Calculated properties

1. AsS2 (P21), Ru on As's site: the study of a defect (r2SCAN+rVV10, against HSE06's band edges) defect formation energy at mid-gap under the most favorable growth conditions 2.26 eV
2. Pb2UO5 (P21/c), (011) surface: r2SCAN+rVV10 ionization potential (semilocal DFT) 5.55 eV, CBM depth below vacuum (semi-local functional) 3.79 eV
3. Ag2Pt3 (R-3m): r²SCAN incompressibility 196 GPa
4. K2ZnGeO4 (Pca21): HSE06 calculated lowest direct bandgap 4.81 eV, bandgap calculated with spin–orbit coupling (SOC) 4.78 eV, D_calc 3.77 g cm⁻³, E_compound − E_competing phases -25 meV per atom
5. AlInN2 (Pna2_1), (0 1 0) face: r²SCAN surface energy σ 1.95 J/m^2
6. Cd5SeS4 (R3m), point defect Cu_{Cd}: the study of a defect (r2SCAN+rVV10, against HSE06's band edges) defect formation energy at mid-gap under the most favorable growth conditions 0.45 eV
7. In15CrSb8P8 (C2): r2SCAN+rVV10 mean atomic volume 29.3 A^3/atom
8. Ni3Te2 (P2_1/m): r²SCAN mean atomic volume 17.3 A^3/atom [expt.: volume 17.41 Å³/atom (diffraction)]
9. LaCu3Cr4O12 (Im-3): r2SCANh calculated band-gap energy 1.37 eV
10. Nb2ZrTe6 (P-31m), (0001) face: r2SCAN+D4 E_vac − EF 4.80 eV
11. RuLaCaNaO6 (Pc): r²SCAN incompressibility 107 GPa
12. TlHoTe2 (R-3m): derived from a search for surface states (r2SCAN+rVV10) (remark: a narrow gap among heavy atoms, without spin-orbit coupling; 4f levels left out) surface band gap as a percentage of the bulk gap at the semi-local level 100 %
13. Sn7GaMg8As16 (I-4): HSEsol calculated band-gap energy 0.00 eV
14. Cd2Ge2Sb3P (C2): r2SCANh calculated band-gap energy 0.50 eV
15. Pd3Rb2S4 (Fddd): r2SCAN+rVV10 mean atomic volume 24.1 A^3/atom
16. AlSiTe (R-3m): r²SCAN mean atomic volume 28.0 A^3/atom